Computed values

PBE predicts that an orthorhombic IrSnO4(100) slab (Cmmm) (6.6 Å slab) has a surface energy of 1.20 J/m². r2SCAN gives a sheet of 3R-WS2 (R3m) (2 layers) (remark: doubtful) an ionization potential of 5.38 eV. Experiment gives WS2 (R3m) an ionisation energy of 5.74 eV (film, 1 layer). B3LYP gives orthorhombic Ag2SO4 (Fddd) a calculated band gap of 3.30 eV. In the lab, it shows an optical gap of 3.86 eV (at room temperature, by diffuse reflectance, on a polycrystalline sample). r2SCAN predicts that substitutional Hf on the Zr site (Hf_Zr) (8-fold site) in tetragonal ordered Zr0.75Ti0.25O2 (I-42m) (1/12 substitution) has a lattice constant a of 5.042 Å, a lattice constant c of 10.45 Å, a mean distance from the doped site to its 8 nearest neighbours of 2.185 Å and a change in volume per atom of -0.272 %. r2SCAN predicts that Ge2SeS (Pmc21) (remark: doubtful: it includes the strain energy of another functional's geometry) has a formation energy of -0.22 eV per atom. PBEsol predicts that neutral H in an interstitial position (H_i) in rutile (TiO2) (calculated in a cell of 24 atoms) has a calculated widest gap near the Fermi level of 2.203 eV and a calculated gap between filled and empty levels of 0.000 eV. Experiment gives undoped TiO2 (rutile, P42/mnm) a band gap of 3.02 eV (direct). PBEsol predicts that trigonal CoCuSn2 (P-3m1) (remark: without LO-TO splitting) has a highest zone-center phonon frequency of 249 cm⁻¹. PBE predicts that a monoclinic SnGe2Te3(010) slab (Cm) (8.6 Å slab) has an ionization potential of 4.71 eV.